rhombohedral Rb2KHg3Bi2 (R-3m) by SCAN -> computed band gap 0.0 eV
rhombohedral InPbSb (R3m), with the lattice vectors of InSnSb by DFT-PBEsol -> density of states within about 0.2 eV of the Fermi level 0.452 states/eV per atom
orthorhombic SrAg2SiTe4 (I222) by r²SCAN+D4 -> formation energy -0.6 eV per atom
Sb2SSe2 (P-3m1) by HSE06+D3(BJ) -> computed band gap 0.4 eV [experiment: Sb2SSe2 (alloy, Pnma): band gap = 1.25 eV (nanostructure, optical absorption)]
V3B2 (P4/mbm), +0.8% biaxial strain in the (001) plane by SCAN -> computed band gap 0.0 eV [experiment: unstrained V3B2 (P4/mbm): band gap = 0 eV (metallic, no gap)]
antifluorite Rb2O by evGW@r²SCAN -> computed smallest direct gap 4.264 eV
Cr3AgSe8 (C2/m), spins alternating (010) planes by r²SCAN-L -> largest spin moment on one atom 2.914 μB
trigonal MnSe (P-3m1), -1% isotropic strain within the (0001) plane by DFT-HSE06 -> computed smallest direct gap 2.780 eV, largest spin moment on one atom 4.400 μB, median energy of the optical transitions 6.362 eV [experiment: MnSe (F-43m): band gap = 3.4 eV (film)]
GeSb2SeTe3 (Pm), -2% biaxial strain in the (001) plane by rev-vdW-DF2 -> volume 29 Å³ per atom
orthorhombic WCrPd6 (Pmm2), with the lattice vectors of WCrNi6 by DFT-PBEsol -> density of states within about 0.4 eV of the Fermi level 0.663 states/eV per atom, largest spin moment on one atom 1.516 μB
monoclinic Ge2H4O2SSe (Pc), at 1 GPa by r²SCAN+D3(BJ)-ATM -> mean electron effective mass 0.82 electron masses
Bi2O2ClBr, 2D sheet, under an in-plane biaxial strain of +1% by DFT-HSE06 -> electron affinity 4.7 eV